DFT results

- ordered Si$_{0.5}$Sn$_{0.5}$ (Fmmm), -1.2% biaxial strain parallel to (010): GFN1-xTB (tight binding) (remark: doubtful: it relaxed to a cell whose proportions differ from the given one's by over 8%; without LO-TO splitting) highest-frequency Γ mode without LO–TO splitting 505 cm^-1
- Al$_{2}$NP (P$\bar{4}$m2): PBEsol (remark: without LO-TO splitting) highest-frequency Γ mode without LO–TO splitting 533 cm^-1
- WC-type NbN (P-6m2), +2% biaxial strain in the (0001) plane, other dimensions held: optB88-vdW (remark: without LO-TO splitting) highest-frequency Γ mode without LO–TO splitting 482 cm^-1
- HfVO4 (Pc): PET-OMat-S (machine-learned potential) (remark: without LO-TO splitting) highest-frequency Γ mode without LO–TO splitting 726 cm^-1
- t-HfO$_{2}$, -3% biaxial strain parallel to (001): PBEsol (remark: without LO-TO splitting) highest-frequency Γ mode without LO–TO splitting 738 cm^-1; vs expt.: unstrained HfO2 (P21/c): highest zone-centre phonon 773 cm⁻¹ (Raman scattering)
- K2Ag2SeTe (P4mm), +0.8% uniaxial strain along [001]: PBE (remark: without LO-TO splitting) highest-frequency Γ mode without LO–TO splitting 130 cm^-1
- ScAl$_{5}$N$_{6}$ (R32): PBE (remark: without LO-TO splitting) highest-frequency Γ mode without LO–TO splitting 734 cm^-1
- NaPSeTe (P3m1): PBEsol (remark: without LO-TO splitting) highest-frequency Γ mode without LO–TO splitting 382 cm^-1